DFT results

Al<sub>2</sub>GaIn<sub>2</sub>BAs<sub>6</sub> in No. 1, 55% unlike-species pairs, P1 ordering by PBE0 => calculated band gap 1.37 eV
PSF<sub>3</sub> in No. 31, 8 GPa by LDA => calculated band gap 4.64 eV
TaKN<sub>2</sub> in No. 227 by DD-r²SCANH => calculated band gap 2.85 eV [expt.: TaKN2 (Pbca): band gap 2.5 eV (powder, diffuse reflectance)]
Pt<sub>5</sub>Au in No. 12, 16 GPa by HSEsol => calculated band gap 0.00 eV
In<sub>2</sub>Si<sub>2</sub>O<sub>7</sub> in No. 12, uniaxial ε_[001] = +1.6%, ε<sub>⊥</sub> = 0 by HSE06 => calculated band gap 4.65 eV
PdTe<sub>2</sub> in No. 164, applied [0001]–[1-100] shear of +1.5% by r²SCAN+SOC => calculated band gap 0.00 eV [expt.: unstrained PdTe2 (P-3m1): band gap 0 eV (a metal, no gap)]
K5PdAgO2 in P4/mmm by GAM => calculated band gap 0.20 eV
β-Ge3N4 in P63/m by PBEsol => calculated band gap 2.13 eV
Cu4InSn2Sb in I4/mmm by HSE06 => calculated band gap 0.00 eV
PtZr<sub>2</sub>S<sub>6</sub> in No. 162, (0001)-plane biaxial strain: +2%, cell clamped out of plane by LDA => calculated band gap 1.05 eV
Sn2H2Cl4 in P21/c, +1% biaxial strain in the (001) plane by HSE06 => calculated band gap 4.37 eV
C<sub>16</sub>H<sub>4</sub>Br<sub>4</sub>N<sub>4</sub> in No. 2, (100)-plane biaxial strain: +3.6%, cell clamped out of plane by HSEsol => calculated band gap 2.37 eV
FeTa<sub>2</sub>Si<sub>2</sub> in No. 127, 4 GPa by r²SCANh (remark: doubtful) => calculated band gap 0.37 eV
Co6InGa3Al2 in Cm by PBEsol => calculated band gap 0.00 eV
MoSn4S8Se2 in P3m1 by HSE06 => calculated band gap 0.00 eV
HgRb<sub>2</sub>F<sub>6</sub> in No. 225, uniaxial [001] strain of +0.8% by MS1 => calculated band gap 0.00 eV
D019 SnTi<sub>3</sub> in No. 194, biaxial ε<sub>∥</sub> = -2%, (0001) plane by r2SCAN => calculated band gap 0.00 eV
BiCuBaS<sub>3</sub> in No. 11, uniaxial [010] strain of -0.75% by AM05 => calculated band gap 0.97 eV
PdCoLa<sub>4</sub>N<sub>4</sub> in No. 65 by HSE03 => calculated band gap 0.00 eV
Al<sub>2</sub>Li<sub>3</sub>La in No. 191, uniaxial [11-20] strain of +0.5% by HSE06 => calculated band gap 0.00 eV
ZrMgNa<sub>2</sub>SeS<sub>3</sub> in No. 6 by HSE12s => calculated band gap 1.79 eV
TaFePb<sub>2</sub>O<sub>6</sub> in No. 123, biaxial ε<sub>∥</sub> = -2.4%, (110) plane by OFR2 (remark: not the ground state) => calculated band gap 0.00 eV
Pd<sub>2</sub>Si in No. 189 by WC => calculated band gap 0.00 eV [expt.: band gap 0 eV (a metal, no gap)]
AuIF<sub>6</sub> in No. 148 by PBEsol => calculated band gap 0.47 eV
TiRaSeO<sub>6</sub> in No. 149, 6 GPa by HSEsol => calculated band gap 3.28 eV
SrSiF<sub>6</sub> in No. 148 by HSE06 => calculated band gap 9.37 eV
Ti2S3Te in P3m1, at 6 GPa by HSE12s => calculated band gap 0.00 eV
MgSnPbTe<sub>3</sub> in No. 44, biaxial ε<sub>∥</sub> = +2%, (100) plane by BLYP (remark: doubtful: the gap is so narrow that the bands may be crossed or inverted) => calculated band gap 0.06 eV
Pt3Co3Al2 in Pmmm by HSE06 => calculated band gap 0.00 eV
MnGeO<sub>2</sub> in No. 36 by HSE06 => calculated band gap 2.49 eV
Ni<sub>7</sub>CoB<sub>4</sub> in No. 38 by PBEsol => calculated band gap 0.00 eV
GaZnV in No. 194, 6 GPa by HSE06 => calculated band gap 0.00 eV